* SrTiRu$_{6}$Si$_{4}$ (space group P6/mmm): SevenNet-0 (machine-learned potential) (remark: without LO-TO splitting) highest Γ-point phonon frequency 487 1/cm
* InAlN$_{2}$ (space group P3m1), uniaxial strain ε = +1% along [0001]: DFT (LDA) computed minimum direct band gap 1.050 eV [measured: Al0.5In0.5N (alloy, wurtzite, P63mc): optical gap = 2.56 eV (film, sputtered on sapphire, degenerate n-type 10^20-10^21 cm-3, Burstein-Moss shifted)]
* Ca3Mn2FeGe6 (space group Immm): DFT-PBE mean atomic volume 18 Å³ per atom
* Cr$_{2}$NiB$_{2}$ (space group Cmcm): DFT-PBE mean atomic volume 9 Å³ per atom
* Rh$_{2}$O$_{3}$ (space group R$\bar{3}$c), +1.6% biaxial strain parallel to (0001), zero out-of-plane strain: DFT-PBEsol electron effective mass m* 2.33 m0
* In3GaO6 (space group R3), -3% biaxial strain in the (0001) plane, other dimensions held: HSE06@PBE computed minimum direct band gap 3.117 eV
* GaBPSb (space group P3m1), under biaxial strain of +0.8% in the (10$\bar{1}$0) plane: PET-MAD-S 1.6 (machine-learned potential) lowest Γ-point phonon frequency excluding acoustic modes (imaginary reported as negative) 85.53 1/cm
* InGaSb$_{2}$N$_{4}$ (space group R3m): PET-OMAD-S (machine-learned potential) lowest Γ-point phonon frequency excluding acoustic modes (imaginary reported as negative) 71.66 1/cm
* Pb$_{2}$HfSnO$_{6}$ (space group P4/mmm): HSE06@PBE computed band gap 3.6 eV
* elpasolite Cs$_{2}$NaScBr$_{6}$ (space group Fm$\bar{3}$m): WC computed band gap 3.2 eV
* anatase TiO2 (space group I41/amd), +2% uniaxial strain along [001], other dimensions held: DFT (LDA) lowest Γ-point phonon frequency excluding acoustic modes (imaginary reported as negative) 152.9 1/cm
* RuAl (space group Pm$\bar{3}$m), constrained to the NiAl lattice: SevenNet-l3i5 (machine-learned potential) Hill-averaged shear modulus G$_{H}$ 116.8 GPa, Young's modulus E in the Hill approximation 311.6 GPa, C$_{11}$ 494.9 GPa, C$_{12}$ 221.3 GPa, C$_{44}$ 105.1 GPa, ν$_{VRH}$ 0.334 [measured: unstrained RuAl (Pm-3m): shear modulus = 106 GPa (polycrystal, experimental column of Table 8), Young's modulus = 267 GPa, Poisson's ratio = 0.28 (polycrystal, experimental column of Table 8)]
* Li$_{2}$ZrN$_{2}$ (space group P$\bar{3}$m1), +3% strain along the [11$\bar{2}$0] axis, no transverse cell relaxation: GW (G0W0 from PBE) computed band gap 2.6 eV
* Ba$_{3}$SeTe$_{2}$ (space group P$\bar{6}$m2): MACE-MPA-0 (machine-learned potential) C$_{44}$ 18.69 GPa
* Ge$_{2}$SbAlSe$_{5}$ (space group P3m1), under biaxial strain of -0.8% in the (0001) plane: rev-vdW-DF2 computed minimum direct band gap 0.565 eV
* In2GaAlS6 (space group P-6m2): MACE-MPA-0 (machine-learned potential) (remark: without LO-TO splitting) highest Γ-point phonon frequency 404 1/cm